We ran LDA on ordered Si₀.₅Ge₀.₅ [No. 186] (cell parameters taken from SiSn) and found that its calculated band gap is 0.00 eV. Experiment gives Si0.5Ge0.5 (alloy, amorphous) an optical gap of 1.43 eV (film, hydrogenated a-Si,Ge:H, about 50 at.% Ge, magnetron sputtered, Tauc plot). When Sr2AuCrO4 [P4/mmm] is calculated with PBEsol (remark: not the ground state), the calculated band gap is 0.00 eV. When ordered MoS₁.₅Se₀.₅ [No. 156] is calculated with GFN1-xTB (tight binding) (remark: doubtful: it relaxed to a cell whose proportions differ from the given one's by over 8%), the electron effective mass is 0.81 m_e. When ordered W₀.₂₅Mo₀.₇₅N [No. 187] is calculated with PBE, the density of states within about 0.2 eV of the Fermi level is 0.369 states/eV per atom, the shear modulus (Hill average) is 218.7 GPa, the Young's modulus (Hill average) is 543.3 GPa, the elastic constant C11 is 618.1 GPa, the elastic constant C12 is 204.8 GPa and the elastic constant C13 is 198.1 GPa. When Pb₂Cd₄SeS₅ [No. 156] is calculated with PBEsol (remark: doubtful), the mean electronic relative permittivity is 7.184 and the long-wavelength refractive index (mean over directions) is 2.680. When GdMgGe₂ [No. 141] is calculated with PBE+U, the magnetic moment is 0.00 μB/atom. When Li₂GeS₃ [No. 9] is calculated with PET-OMat-S+D3(BJ) (machine-learned potential), the volume is 19.5 Å³/atom. When MoTiN₂ [No. 156] is calculated with PBE, the density of states within about 0.2 eV of the Fermi level is 0.440 states/eV per atom and the mean Fermi velocity is 2.387 10⁵ m/s. We ran PBE+D3(BJ) on TaHf₂S₅Se [No. 156] and found that its density of states within about 0.2 eV of the Fermi level is 0.283 states/eV per atom. When Al₃GaY₂N₆ [No. 8] is calculated with PBEsol, the mean distance from the Y site to its 4 nearest neighbours is 2.207 Å. When a sheet of AuBr is calculated with PBEsol+SOC, the electron affinity is 5.46 eV. We ran AM05+U on GeO₂ [No. 181] (cell parameters taken from TiO₂) and found that its calculated smallest direct gap is 0.953 eV. Experimentally, unstrained GeO2 (rutile, P42/mnm) has a band gap of 4.68 eV (10 K, optical absorption).